DFT-LDA predicts that V2TaGe2 in P4/mbm (+2% [100] uniaxial strain) has a volume of 14.2 Å³ per atom.
r2SCAN meta-GGA predicts that Cr3HfC2N2 in C2/m has a volume of 9.3 Å³ per atom.
r2SCAN meta-GGA gives Pb2STe in R3m ((0001) biaxial strain, ε = +1%) a volume of 30.8 Å³ per atom.
GFN1-xTB (tight binding) predicts that AlGa3NP3 in R3m has a volume of 20.0 Å³ per atom.
MACE-MPA-0 (machine-learned potential) predicts that Ni9PdSn2 in P4/mmm has a volume of 12.7 Å³ per atom.
optB88-vdW predicts that PtSeO4 in Cmcm (at 7.5 GPa) has a volume of 11.4 Å³ per atom.
rev-vdW-DF2 predicts that Te2PtS6 in C2/m (+1.5% uniaxial strain along [010]) has a volume of 23.4 Å³ per atom.
DFT (PBEsol) gives Al3Ga3InAs7 in R3m ((0001) biaxial strain, ε = -1.5%) a volume of 23.0 Å³ per atom.
EAM (force field) gives Al2Cu3Co3 in Amm2 ((001) biaxial strain, ε = -0.75%) a volume of 12.6 Å³ per atom.
DFT (PBEsol) predicts that Nb2Ta2Ti2C3 in C2/m (+0.75% [100] uniaxial strain) has a volume of 13.4 Å³ per atom.
optPBE-vdW gives N in R-3c (at 2 GPa) (remark: doubtful: the pseudopotential, basis or grid may have caused an error) a volume of 16.4 Å³ per atom.
rVV10 predicts that C6I2N4S2 in P21/c (at 6 GPa) has a volume of 14.3 Å³ per atom.
r2SCAN meta-GGA gives Ga6N2P3As in Cm a volume of 17.3 Å³ per atom.
HISS predicts that lutetium monotelluride (LuTe) in P-6m2 has a volume of 27.8 Å³ per atom. As measured, LuTe (Fm-3m) has a volume of 26.48 Å³/atom (diffraction).
r2SCAN+D3(BJ) gives C52H46S4 in P-1 a volume of 10.3 Å³ per atom.
PET-OMat-S (machine-learned potential) predicts that AlIrU in P-62m has a volume of 18.8 Å³ per atom.
PET-OMat-S (machine-learned potential) predicts that GaAuCu2Se4 in I-42m ((100) biaxial strain, ε = -2%) has a volume of 22.7 Å³ per atom.
DFT-LDA predicts that hcp aluminum in P63/mmc has a volume of 15.8 Å³ per atom. Experiment gives Al (Fm-3m) a volume of 16.41 Å³/atom (diffraction).
r2SCAN meta-GGA predicts that Al2SiSe in R-3m has a volume of 18.4 Å³ per atom.
DFT (PBEsol) predicts that Ga2In5PSb6 in R3m ((0001) biaxial strain, ε = +2%) has a volume of 32.4 Å³ per atom.
r2SCAN meta-GGA gives Al4Ir6Rh3Ag3 in Cm (at 4 GPa) a volume of 14.3 Å³ per atom.
r2SCAN meta-GGA gives 8H-SiC in P63mc (-1.6% biaxial strain in the (11-20) plane) a volume of 10.1 Å³ per atom. As measured, unstrained SiC (8-layer polytype, P63mc) has a volume of 10.34 Å³/atom (diffraction).
PET-OMat-S (machine-learned potential) predicts that Fe2BaSe4 in I4/m (remark: not the ground state) has a volume of 25.1 Å³ per atom.
SevenNet-0 (machine-learned potential) gives PbAgY in P63/mmc (remark: doubtful: it relaxed to a cell whose proportions differ from the given one's by over 8%) a volume of 24.5 Å³ per atom.
r2SCAN-L predicts that Ga4Ca2Sr in Immm has a volume of 25.7 Å³ per atom.
DFT (PBEsol) gives Hg3BeS4 in I-42m a volume of 22.0 Å³ per atom.
rVV10 gives C4H10N2O4 in P212121 ((001) biaxial strain, ε = -1.5%) a volume of 7.8 Å³ per atom. Measurements on unstrained C4H10N2O4 (P212121) find a volume of 8.11 Å³/atom (diffraction).
DFT (PBEsol) predicts that BiBa2SbO6 in Cm has a volume of 15.7 Å³ per atom. When BiBa2SbO6 (R-3) is measured, the volume is 15.66 Å³/atom (diffraction).
rev-vdW-DF2 predicts that TaPCl in Cm (+2% biaxial strain in the (001) plane) has a volume of 19.3 Å³ per atom.
DFT (PBEsol) predicts that HgPd2Sc3 in P4/mmm has a volume of 18.6 Å³ per atom.
DFT (PBEsol) gives CuPt-ordered In2AsSb in R3m a volume of 31.4 Å³ per atom.
r2SCAN meta-GGA predicts that Ga2In3P2Sb3 in R3m has a volume of 28.9 Å³ per atom.